Simulation summary

LiPZn (space group F-43m, No. 216), at 3 GPa
functional: r2SCAN meta-GGA
volume: 14.9 Å^3/atom
experiment: LiPZn (F-43m) at ambient pressure: volume 16.08 Å³/atom (diffraction)

Na3LaAc2Te6 (space group C2/m)
functional: TM
volume: 34.8 Å^3/atom

B2NP (space group I-42d, No. 122)
functional: LAK
volume: 8.7 Å^3/atom

GeSi3 (space group P-4m2, No. 115)
functional: DFT-LDA
volume: 20.3 Å^3/atom

InMgPtRh (space group F-43m, No. 216)
functional: DFT-LDA
volume: 15.5 Å^3/atom

GaAlP2 (space group R3m), -0.75% biaxial strain in the (0001) plane
functional: HSE06 hybrid DFT
volume: 20.2 Å^3/atom

Ge2LaMgRu2 (space group P4mm, No. 99)
functional: DFT (PBEsol)
volume: 19.5 Å^3/atom

RhAlF6 (space group R-3)
functional: DFT (PBEsol)
volume: 11.2 Å^3/atom

CGeSi2 (space group Pmn2_1, No. 31), +1.2% uniaxial strain along [010]
functional: DFT-LDA
volume: 14.3 Å^3/atom

CaAg2In (space group Fm-3m), at 4.5 GPa
functional: rSCAN
volume: 20.2 Å^3/atom

Ba5CaMg3Sr3 (space group Cmm2, No. 35)
functional: r2SCAN meta-GGA
volume: 49.7 Å^3/atom

IrMo2Si3 (space group P4/mmm, No. 123)
functional: HSE03
volume: 13.4 Å^3/atom